First-principles data

According to GFN1-xTB (tight binding), ZrTi3V2N6 (space group Pmm2) (+1.6% biaxial strain in the (001) plane, other dimensions held) has an elastic strain energy of 9.040 meV atom⁻¹ and an average in-plane stress (tensile positive) of 8.688 GPa. At the GGA-PBE level, hexagonal MnNiGe (space group P63/mmc) (+1.5% uniaxial strain along [1-100]) shows a net magnetic moment μ of 1.00 μB/atom. At the GGA-PBEsol level, YGa$_{3}$In$_{2}$N$_{6}$ (space group P3m1) ((0001) plane strained biaxially by -1.5%) shows an elastic strain energy of 5.439 meV atom⁻¹ and an average in-plane stress (tensile positive) of -4.174 GPa. At the PBE+D3(BJ) level, Ti$_{2}$Cl$_{3}$I$_{3}$ (space group Amm2) (-0.5% [100] uniaxial strain) shows a longest Ti–X distance (X = first-shell neighbor) of 3.015 Å and an average Poisson strain of 0.084 %. At the GGA-PBEsol level, orthorhombic lead dichloride (-0.8% [100] uniaxial strain) shows an average volume per atom of 25.5 Å³ per atom. When unstrained PbCl2 (Pnma) is measured, the volume is 25.91 Å³/atom (diffraction). At the HSE03 level, H$_{4}$CuO$_{2}$Cl$_{2}$ (space group C2/m) (remark: not the ground state) shows a largest atomic spin magnetic moment of 0.734 Bohr magnetons. According to PW91, vanadia (space group I4/mmm) has a calculated electronic band gap of 0.00 eV. In the lab, V2O5 (Pmmn) shows an optical gap of 2.31 eV (powder, diffuse reflectance). At the MACE-MPA-0 (machine-learned potential) level, CoFe$_{2}$Mn (space group P3m1) shows an enthalpy of formation of 0.07 eV/atom. At the PET-OMat-S (machine-learned potential) level, In$_{3}$BSb$_{4}$ (space group Pm) shows a frequency of the lowest Γ-point optical mode (negative values denote imaginary frequencies) of 23.73 cm-1. According to GGA-PBEsol, Ru$_{2}$BaP$_{2}$ (space group I4/mmm) (constrained to the BaFe$_{2}$P$_{2}$ lattice) has an avg. NN distance r$_{NN}$ of 2.451 Å and a mean Ru-site bond distance (CN = 4) of 2.263 Å. At the GGA-PBEsol level, AgK$_{2}$SbCl$_{6}$ (space group Fm$\bar{3}$m) (P = 1 GPa) shows an average volume per atom of 27.8 Å³ per atom. According to GGA-PBEsol, NiIrGeSi (space group Pmn2$_{1}$) has an enthalpy of formation of -0.54 eV/atom. According to PET-MAD-S 1.6 (machine-learned potential), a nanosheet of titanium(IV) sulfide has a frequency of the lowest Γ-point optical mode (negative values denote imaginary frequencies) of 131.5 cm-1. According to MACE-MPA-0 (machine-learned potential), NbTiSr$_{2}$O$_{6}$ (space group I4/m) ((001) plane strained biaxially by -3%) has an elastic strain energy of 22.13 meV atom⁻¹ and an average in-plane stress (tensile positive) of -9.560 GPa. According to GGA-PBEsol, HfSnO$_{3}$ (space group Pm$\bar{3}$m) (P = 3 GPa) (remark: without LO-TO splitting) has an ω$_{max}$(Γ) of 618 cm-1. At the GGA-PBEsol level, gold(I) fluoride (space group Fm$\bar{3}$m) shows a density of states within about 0.2 eV of the Fermi energy of 0.823 states/eV per atom and a mean Fermi velocity ⟨v$_{F}$⟩ of 2.635 10⁵ m/s. According to GGA-PBEsol, SnCdMgGeO$_{6}$ (space group R3) has an enthalpy of formation of -1.87 eV/atom. According to PET-OMAD-S (machine-learned potential), tungsten triselenide (space group Pm$\bar{3}$m) has a frequency of the lowest Γ-point optical mode (negative values denote imaginary frequencies) of -31.37 cm-1. At the DFT-LDA level, LaZnPO (space group P4/nmm) shows a calculated min. direct gap of 0.476 eV. Measurements on it find a band gap of 1.5 eV (approximate). At the GGA-PBEsol level, spinel cadmium chromium sulfide (space group Fd$\bar{3}$m) ((001) plane strained biaxially by -0.5%) shows a largest atomic spin magnetic moment of 2.911 Bohr magnetons. In experiments on unstrained CdCr2S4 (normal cubic spinel, Fd-3m), the ordered moment is 3 μB (single crystal, for Cr, 2 K, SQUID magnetometry). At the rev-vdW-DF2 level, CdSnO$_{2}$ (space group Aem2) shows an average volume per atom of 16.2 Å³ per atom. According to PET-OMat-S (machine-learned potential), WTiO$_{5}$ (space group Amm2) (remark: without LO-TO splitting) has an ω$_{max}$(Γ) of 806 cm-1. At the GGA-PBEsol level, D022 titanium trialuminide (space group I4/mmm) shows a density of states within about 0.2 eV of the Fermi energy of 0.433 states/eV per atom and a mean Fermi velocity ⟨v$_{F}$⟩ of 4.627 10⁵ m/s. At the r2SCAN meta-GGA level, WNb$_{2}$TaO$_{8}$ (space group P$\bar{1}$) (ε = -3% along [010], all other strain components zero) shows an avg. NN distance r$_{NN}$ of 1.980 Å, a minimum first-shell coordination distance d$_{min}$ of O of 1.947 Å and a longest O–X distance (X = first-shell neighbor) of 2.084 Å.